Calculated properties

formula, symmetry, case, functional, remark, result, measured
KHS, P21/m, -, BEEF-vdW, -, calculated band gap 3.38 eV, -
AgMgSn2Sr, "I-4m2, tetragonal", +3% strain applied along the [001] axis, DFT (PBEsol), -, volume 26.1 Å³/atom, -
R-phase bismuth ferrite, -, -, PBEsol+DMFT, -, calculated band gap 2.94 eV, -
FNa3Te, "Pm-3m, cubic", under 4 GPa, DFT (PBEsol), -, lowest optical phonon at the zone centre (negative if imaginary) 130.1 cm⁻¹; mean electronic relative permittivity 4.162; long-wavelength refractive index (mean over directions) 2.040; birefringence (extraordinary less ordinary index) 0.000, -
Cu2Pd5Pt, "I4/mmm, tetragonal", -, PET-OMat-S (machine-learned potential), -, shear modulus (Hill average) 50.80 GPa; Young's modulus (Hill average) 138.9 GPa; highest zone-centre vibration of the computed cell 249.4 cm⁻¹; energy of mixing from Pd3Cu and Pt3Cu in the Pm-3m structure -3.991 meV/atom; Poisson's ratio (Hill average) 0.368; longitudinal speed of sound in a polycrystal 4.457 km/s, -
AuCs3K2Sb2, "R-3m, rhombohedral", (0001)-plane biaxial strain: +2.4%, hybrid DFT (HSE06), -, calculated smallest direct gap 1.824 eV, -
PtAg3, Pm-3m, "+2% uniaxial strain along [001], other dimensions held", hybrid DFT (HSE06), -, lowest optical phonon at the zone centre (negative if imaginary) 104.3 cm⁻¹, -
Fe2MnPt, "R-3m, rhombohedral", -, DFT (r2SCAN), not the ground state, formation energy -0.05 eV/atom, -
Sc4AlN5, Immm, -, DFT (PBEsol), -, shear modulus (Hill average) 161.9 GPa; Young's modulus (Hill average) 389.4 GPa; Poisson's ratio (Hill average) 0.203; longitudinal speed of sound in a polycrystal 10.04 km/s; transverse speed of sound in a polycrystal 6.132 km/s; elastic Debye temperature 915.6 K, -
MgNaO2Rb, "C2/c, monoclinic", (001)-plane biaxial strain: +1.5%, AM05, -, calculated smallest direct gap 2.524 eV, -
gurimite (barium orthovanadate), -, -, hybrid DFT (HSE06), -, calculated band gap 5.38 eV, "band gap 3.8 eV (powder, diffuse reflectance)"
InGaSb, P63/mmc, -, SevenNet-l3i5 (machine-learned potential), -, formation energy 0.04 eV/atom, -
Pb5SSe3Te, I4mm, -, DFT (PBEsol), doubtful: the gap is so narrow that the bands may be inverted, electron effective mass 0.53 m_e, -
CaPt3Sc2, "P4/mmm, tetragonal", -, PET-OMat-S (machine-learned potential), -, formation energy -1.13 eV/atom, -
Cd2MgTe5Zn2, "R3m, rhombohedral", -, DFT (r2SCAN), without LO-TO splitting, highest zone-center phonon 275 cm-1, -
In2SSe2, "Cm, monoclinic", -, DFT (r2SCAN), -, highest zone-centre vibration of the computed cell 345.0 cm⁻¹, -